SevenNet-l3i5 (machine-learned potential) run on ScPO4 in No. 63 finished: volume per atom = 12.2 Å3/atom [experiment: ScPO4 (I41/amd): volume = 10.50 Å³/atom (diffraction)]
optPBE-vdW run on HfIrPtNi in No. 47, substitutional gallium impurity at the platinum site, 1-in-8 replacement finished: average DOS within approximately ±0.4 eV of the Fermi level = 0.558 states/eV per atom, net spin magnetization integrated over the cell = 0.020 μB, maximum local spin moment = 0.002 μB
DFT-PBEsol run on B4CO4, thin (110)-oriented layer, ~12 Å thick, indexed on the ordered crystal's axes, outermost O replaced by S finished: EA = 4.21 eV
DFT (r2SCAN) run on Hf2NiGe2 in No. 12 finished: formation energy from the elements = -0.73 eV per atom
DFT (r2SCAN) run on RhPt in No. 129, (110) slab, slab thickness = 7.7 Å finished: mean nearest-neighbour distance = 2.645 angstrom, film thickness t from the outermost nuclear positions = 5.697 angstrom, closest atom–atom distance = 2.603 angstrom
DFT (r2SCAN) run on VRhSb in No. 216, (110) slab, slab thickness = 8.5 Å finished: average DOS within approximately ±0.2 eV of the Fermi level = 0.356 states/eV per atom, spin polarization around the Fermi energy = 41.70 %, maximum local spin moment = 2.114 μB
DFT (r2SCAN) run on NiCu4Al5 in No. 123, (110) slab, slab thickness = 8.3 Å finished: average DOS within approximately ±0.2 eV of the Fermi level = 0.273 states/eV per atom
MS0 run on Mg3Gd in No. 225, substitutional calcium impurity at the gadolinium site, 1-in-8 replacement (remark: not the ground state; doubtful: it includes the strain energy of another functional's geometry) finished: substitution energy = -0.15 eV
DFT (LDA) run on Mg2FeCo3 in No. 166, substitutional gallium impurity at the cobalt site, 1-in-12 replacement finished: average DOS within approximately ±0.4 eV of the Fermi level = 1.147 states/eV per atom, spin polarization around the Fermi energy = -33.42 %, maximum local spin moment = 2.060 μB
HSEsol run on Ni2AuIn in No. 183, (10-10) slab, slab thickness = 5.8 Å (remark: doubtful) finished: average DOS within approximately ±0.2 eV of the Fermi level = 0.298 states/eV per atom
DFT (r2SCAN) run on Mg2Zn8Se2TeS7 in Pm finished: volume per atom = 21.6 Å3/atom
hybrid DFT (HSE06) run on CaRu2BSn2 in No. 123 finished: calculated band-gap energy = 0.00 eV
DFT-PBEsol run on Heusler Co2MnGa in No. 225, substitutional zinc impurity at the manganese site, 1-in-8 replacement (remark: doubtful) finished: net spin magnetization integrated over the cell = 27.99 μB
DFT-PBEsol run on Ag2Al2SSe3 in No. 5 finished: aggregate shear-wave velocity VS = 1.898 km/s, ΘD (elastic) = 222.6 K
hybrid DFT (HSE06) run on RbTlO in C2/m, (010) surface, 11.0 Å film finished: mean nearest-neighbour distance = 2.414 angstrom, film thickness t from the outermost nuclear positions = 9.493 angstrom, closest atom–atom distance = 2.179 angstrom
hybrid DFT (HSE06) run on Sr2TiAlO6 in No. 225, neutral strontium-site vacancy, 40-atom supercell finished: average DOS within approximately ±0.4 eV of the Fermi level = 0.456 states/eV per atom
DFT-PBEsol run on Li4SnPbS4Se2 in No. 8 finished: reciprocal of the direction-averaged inverse hole effective mass = 0.727 m_0, mixing enthalpy with respect to Cmc21 Li2SnS2Se and Cmc21 Li2PbS2Se = -0.196 meV atom⁻¹
hybrid DFT (HSE06) run on L12 Fe3Ga, (311) slab, slab thickness = 6.5 Å finished: work function φ = 4.23 eV
DFT (r2SCAN) run on Zr2Ni2Sb in No. 127, (101) slab, slab thickness = 9.6 Å finished: average DOS within approximately ±0.2 eV of the Fermi level = 0.645 states/eV per atom
hybrid DFT (HSE06) run on SrInSnH in No. 156 finished: calculated band-gap energy = 0.79 eV
DFT (r2SCAN) run on Sn5As4P in I4/mmm, (100) surface, 4.0 Å film finished: mean nearest-neighbour distance = 2.694 angstrom, film thickness t from the outermost nuclear positions = 3.966 angstrom, closest atom–atom distance = 2.572 angstrom
PET-OMat-S (machine-learned potential) run on Zn2PN3 in No. 36, substitutional tin impurity at the phosphorus site, 1-in-6 replacement finished: substitution energy = 3.87 eV
DFT (r2SCAN) run on MgAuAg3 in No. 15 finished: unit-cell edge length a = 4.059 angstrom, b = 21.08 angstrom, c = 4.050 angstrom
DFT (r2SCAN) run on H2P2ZrO6 in No. 147, freestanding sheet, 1-layer-thick film finished: EA = 1.77 eV
DFT (r2SCAN) run on CsAuTe2Se in No. 15 finished: effective mass of electrons = 0.87 m_0
PET-OMAD-S (machine-learned potential) run on Sc6SiSe3S2 in No. 12 finished: shear modulus (VRH average) = 53.31 GPa, polycrystalline Young's modulus (Hill) = 132.8 GPa, νH = 0.246, longitudinal wave speed cL in a polycrystal = 5.994 km/s, aggregate shear-wave velocity VS = 3.481 km/s, ΘD (elastic) = 432.2 K
hybrid DFT (HSE06) run on CuBS2 in No. 122, substitutional gold impurity at the copper site, 1-in-8 replacement finished: calculated width of the largest electronic gap close to EF = 2.798 eV, calculated occupied-unoccupied gap = 2.798 eV [experiment: undoped CuBS2 (I-42d): band gap = 3.61 eV (powder, UV-Vis diffuse reflectance)]
MACE-MPA-0 (machine-learned potential) run on Ca6Mg2O in No. 225 finished: B0 = 28 GPa
DFT-PBEsol run on TiMnSb in No. 62 finished: formation energy from the elements = -0.30 eV per atom
DFT (r2SCAN) run on RbPdF6 in No. 166, (11-20) slab, slab thickness = 3.9 Å finished: work function φ = 9.00 eV
DFT (r2SCAN) run on MoGaO3 in C2/c, (001) surface, 7.8 Å film (remark: not the ground state; doubtful) finished: maximum local spin moment = 1.886 μB
hybrid DFT (HSE06) run on Ra2AuO3, (001) film, about 13 Å thick (on the ordered crystal's own axes), with Ba for the outermost Ra finished: work function φ = 1.62 eV